Calculated properties

Hf4ZrFe5 (P4/mmm) | MACE-MPA-0 (machine-learned potential) | Hill-averaged shear modulus GH 78.56 GPa | polycrystalline Young's modulus (Hill) 199.7 GPa | elastic tensor component C11 272.9 GPa | elastic tensor component C12 80.79 GPa | elastic tensor component C13 81.30 GPa | elastic tensor component C33 273.6 GPa
cubic MgCd3Se4 (P-43m) | HSE06 | bulk modulus B 50 GPa
NiC2N2S2 (C2/m) | r2SCAN+rVV10 | highest spin magnetic moment among all atomic sites 1.490 Bohr magnetons; vs observed: ordered moment 1.75 μB (for Ni, at 1.5 K, by neutron diffraction, on a powder)
Sc2LiGa2 (P4/mbm) | r2SCAN | E_form -0.51 eV/atom
monoclinic Rb2NaMnO4(0 1 0) surface (P21/m), slab thickness = 5.9 Å | r2SCAN | net spin moment 0.25 μ_B/atom
rhombohedral TlCoF6 (R-3), substitutional Sc on the Co site, sublattice concentration 1/4 | PBEsol | density of states within about 0.4 eV of the Fermi energy 0.366 states/eV per atom | near-EF spin polarization -92.71 % | M_tot per cell 12 Bohr magnetons | highest spin magnetic moment among all atomic sites 3.050 Bohr magnetons
W10GeSi5 (C2), Ga substituting for Si (next to 2 Ge and 8 W), 1 in 10 | PBEsol | density of states within about 0.4 eV of the Fermi energy 0.543 states/eV per atom
monoclinic AgGe2As3 (Cc) | r2SCAN | density ρ 5.537 g cm⁻³ | mean nearest-neighbour (NN) spacing 2.448 Å | a-axis lattice constant 7.019 Å | b-axis length 12.29 Å | c 6.983 Å | β angle of the conventional unit cell 107.9 °
tetragonal Ti2Co2Pd(1 0 0) surface (P4/mbm), slab thickness = 13.5 Å | PET-OMat-S (machine-learned potential) | γ_surf 1.96 J m-2
hexagonal Y2Cu2Te (P-6m2), substitutional Mn on the Cu site (site 2 of 2), 5.56% Mn substitution | r2SCAN | density of states within about 0.4 eV of the Fermi energy 0.591 states/eV per atom | near-EF spin polarization -9.35 % | highest spin magnetic moment among all atomic sites 3.560 Bohr magnetons
monoclinic Cd7S2Se3Te2 (Cm) | HISS | calculated width of the largest electronic gap close to EF 1.133 eV | calculated energy gap between occupied and unoccupied states 1.133 eV
triclinic ScHf5N5 (P-1), neutral interstitial N, 33-atom cell, μi = μi(pure element) | BEEF-vdW (remark: doubtful: it includes the strain energy of another functional's geometry) | ΔEf -3.33 eV
LaYInGa, (110) film, about 8 Å thick, with Tl for the outermost In | rev-vdW-DF2 | WF 3.65 eV
tetragonal LaCu2GaGe(1 0 0) surface (P4/nmm), slab thickness = 8.4 Å | HISS | calculated bandgap energy 0.00 eV
Hf2PtS3Se3, substitutional P on the Se site (site 1 of 3) in a sheet, sublattice concentration 1/9 | HSE06 (remark: doubtful: it includes the strain energy of another functional's geometry) | substitution energy 2.23 eV
monoclinic In2Sb4Se4Te5 (Cm), two-dimensional structure, 1 ML | r2SCAN+D3(BJ) | energy of cleavage 0.31 J m-2
orthorhombic SnGe2(1 1 0) surface (Cmcm), 8.2 Å layer with hydrogen surface passivation | LDA | ionization potential (IP) 4.73 eV
cubic Mg2VO4 (Fd-3m), substitutional Fe on the vanadium site, sublattice concentration 1/4 | LDA (remark: doubtful: it includes the strain energy of another functional's geometry) | substitution energy 2.57 eV
cubic BaCaMgMoO6 (F-43m) | PBEsol | average high-frequency dielectric constant 5.016 | directionally averaged long-wavelength refractive index 2.240 | birefringence n∥ − n⊥ relative to the optic axis 0.000
monoclinic Zn2Ge2TeSe (Pm) | HSE06 | density of states within about 0.4 eV of the Fermi energy 0.308 states/eV per atom | mixing enthalpy with respect to P3m1 ZnGeTe and P3m1 ZnGeSe 4.644 meV atom⁻¹
Au2Ga2Sb (P63/mmc), neutral Sb vacancy, 30-atom cell | PBEsol | density of states within about 0.4 eV of the Fermi energy 0.353 states/eV per atom
rhombohedral HfTeH2 (R3m) | HSE06 | average volume per atom 13.7 Å3/atom
hexagonal NbPd3 (P63/mmc) | r2SCAN | bulk modulus B 214 GPa
monoclinic tantalum tetratelluride (TaTe4) (C2/c), substitutional Mn on the Ta site, sublattice concentration 1/6 | r2SCAN | M_tot per cell 3.927 Bohr magnetons | highest spin magnetic moment among all atomic sites 3.824 Bohr magnetons
hexagonal Rb2NaP(10-10) surface (P63/mmc), slab thickness = 9.1 Å | r2SCAN+SOC | CBM depth below vacuum 1.99 eV
L12 Co3Pd(1 1 1) surface, slab thickness = 4.1 Å | PBEsol | net spin moment 1.40 μ_B/atom
tetragonal MnAlSi (P4/nmm), substitutional Ga on the Al site, sublattice concentration 1/8 | r2SCAN | density of states within about 0.4 eV of the Fermi energy 0.323 states/eV per atom | near-EF spin polarization 17.99 % | M_tot per cell 16.96 Bohr magnetons | highest spin magnetic moment among all atomic sites 2.280 Bohr magnetons
rhombohedral SnHgSe2 (R3m), two-dimensional structure, 1 ML | rev-vdW-DF2 (remark: doubtful) | CBM depth below vacuum 4.71 eV
tetragonal NiHfAs2(1 0 0) surface (P4/nmm), slab thickness = 5.7 Å | HSE06 | calculated bandgap energy 0.00 eV
orthorhombic CaPtH4(1 0 0) surface (Immm), slab thickness = 11.6 Å | TM | CBM depth below vacuum 3.71 eV
orthorhombic CsUAuTe3(1 1 0) surface (Cmcm), slab thickness = 4.2 Å | HSE06 | net spin moment 0.33 μ_B/atom
hexagonal HfTiSn (P-62m) | r2SCAN | E_form -0.40 eV/atom